Simulation summary

r2SCAN+rVV10 predicts that Sn5SbTe4 [I4/m, tetragonal] has a mean atomic volume of 30.8 Å³/atom.
DFT (r2SCAN) gives Tl3AgCr4O14 [C2/c, monoclinic] a mean atomic volume of 15.8 Å³/atom.
DFT (r2SCAN) predicts that VFe5 [P4/mmm, tetragonal] has a mean atomic volume of 11.9 Å³/atom.
DFT (r2SCAN) predicts that triclinic rubidium niobate has a mean atomic volume of 17.5 Å³/atom. In the lab, it shows a volume of 17.27 Å³/atom (diffraction).
r2SCAN+U+rVV10 predicts that CsRb2CrCl6 [P21/c, monoclinic] has a mean atomic volume of 31.3 Å³/atom.
DFT (r2SCAN) predicts that La3Ru2Ge4 [C2/m, monoclinic] has a mean atomic volume of 22.4 Å³/atom.
DFT (r2SCAN) gives Ti2MoIr [Fm-3m] a mean atomic volume of 15.0 Å³/atom.
DFT (r2SCAN) gives Hf3Zr2Pt2 [C2/m, monoclinic] a mean atomic volume of 21.0 Å³/atom.